HSE gives spinel HgCr2S4 a lattice parameter along the a axis of 10.292 Å. When it is measured, a = 10.206 Å (spinel). BEEF-vdW, with its ensemble's spread gives rock-salt NbC in Fm-3m a ΔE_f of -0.52 eV atom⁻¹. When it is measured, the formation enthalpy is -141 kJ/mol.